Computed values

crystal & symmetry & system & theory & mean atomic volume [Å³/atom] & measured \\
\hline
1T-PtSe2 & No. 164 & (0001) biaxial strain, ε = +0.75% & PBE+D3(BJ) & 19.9 & unstrained PtSe2 (P-3m1): volume = 20.18 Å³/atom (diffraction) \\
rhombohedral Zr3SiO8 & No. 166 & - & rigid-ion Morse (force field) & 10.7 & - \\
tetragonal AgInTe2 & No. 115 & at p = 1.5 GPa & PET-MAD-S 1.6 (machine-learned potential) & 32.9 & AgInTe2 (I-42d) at ambient pressure: volume = 33.02 Å³/atom (diffraction) \\
trigonal ordered W0.5Mo0.5S0.5Se1.5 & No. 156 & uniaxially strained by -1.6% along [11-20] & PBE+D3(BJ) & 19.0 & - \\
γ-InSe & No. 160 & - & DFT (LDA) & 28.2 & - \\
monoclinic In4GaAlN6 & No. 8 & uniaxially strained by -1.2% along [100] & DFT (r2SCAN) & 13.8 & - \\
rock-salt HfC & Fm-3m & - & DFT (r2SCAN) & 12.6 & - \\
orthorhombic NbW2 & No. 69 & - & DFT-PBE & 16.7 & - \\
hexagonal Ge5Sn & No. 189 & - & DFT (LDA) & 23.5 & - \\
white tin (Sn) & - & (001) biaxial strain, ε = -3% & CHGNet 0.3.0 (machine-learned potential) & 29.7 & unstrained Sn (I41/amd): volume = 27.06 Å³/atom (298 K, diffraction) \\
monoclinic Cu2Ta2O7 & No. 5 & - & DFT-PBE & 18.5 & - \\
rhombohedral Bi3SbTe6 & No. 166 & - & PBE+D3(BJ) & 33.1 & - \\
hexagonal AgCu2Sn & No. 187 & - & DFT (r2SCAN) & 17.8 & - \\
trigonal Ge2InSbTe5 & No. 156 & - & rev-vdW-DF2 & 29.8 & - \\
trigonal CaZn2P2 & No. 164 & - & PET-MAD-S 1.6 (machine-learned potential) & 19.0 & volume = 19.31 Å³/atom (diffraction) \\
GaScO3 & R-3 & - & DFT-PBEsol & 10.6 & - \\
GeSnSSe & R3m & at 4 GPa & vdW-DF-cx & 22.4 & - \\
monoclinic Ta2W2Mo3 & No. 12 & (001) biaxial strain, ε = -1.6% & DFT-PBEsol & 15.8 & - \\
monoclinic ordered Mg0.5Zn0.5O & No. 12 & - & DFT-PBEsol & 9.5 & - \\
orthorhombic InGa3N3Sb & No. 25 & uniaxially strained by -0.8% along [100] & GFN1-xTB (tight binding) & 15.9 & - \\
hexagonal NbW3Se8 & No. 187 & (0001) biaxial strain, ε = +3% & r²SCAN+rVV10 & 22.0 & - \\
monoclinic ordered WSe1.75Te0.25 & No. 8 & (100) biaxial strain, ε = -2.4% & PBE+D3(BJ) & 19.7 & - \\
orthorhombic ordered Si0.5Ge0.5 & No. 51 & - & GFN1-xTB (tight binding) & 23.1 & - \\
trigonal HfMoSe4 & No. 164 & (0001) biaxial strain, ε = +0.75% & PBE+D3(BJ) & 22.1 & - \\